Compound & Symmetry & System & measured & Method & Remark & Calculated band-gap energy [eV] \\
\hline
MnNi2Ga & #225 & - & MnNi2Ga (phase not stated): band gap 0 eV (metallic, no gap) & HSE12s & - & 0.00 \\
BN & #216 & +1.6% biaxial strain in the (110) plane & unstrained BN (cubic, F-43m): band gap 6.17 eV (single crystal, indirect, derived from free exciton emission, cathodoluminescence) & LDA & - & 4.20 \\
Ba4SnSiS8 & #6 & - & - & LDA & - & 2.24 \\
BaWS4 & #88 & - & - & B3LYP & - & 2.71 \\
WMoSiN & #25 & - & - & TM & - & 0.00 \\
HgTl2SnI4 & C2/m & - & - & BLYP & doubtful: it relaxed to a cell whose proportions differ from the given one's by over 8% & 2.06 \\
TiSeTe & P63mc & - & - & HSE06 & - & 0.00 \\
Bi4SSeTe4 & #8 & - & - & LDA & - & 0.60 \\
hexagonal Mg3BN3 & - & - & - & SCAN0 & - & 3.49 \\
V3CrSe8 & P-3m1 & - & - & HSE06 & - & 0.00 \\
TiMoReS6 & #8 & at 4.5 GPa & - & HSE06+D3(BJ) & - & 0.00 \\
scheelite-type CaMoO4 & - & - & band gap 4.5 eV (tetragonal scheelite, single crystal, optical absorption) & r2SCANh & - & 4.82 \\
CaMg2As2 & P-3m1 & - & - & r²SCAN & - & 1.67 \\
InAl2Bi3 & #44 & on the lattice of InAl2Sb3 & - & SOGGA11-X & - & 1.52 \\
Nb3Mo3CuAl & #25 & - & - & r²SCAN & - & 0.00 \\
MgGa2Se2Te2 & C2 & - & - & r2SCANh & - & 2.47 \\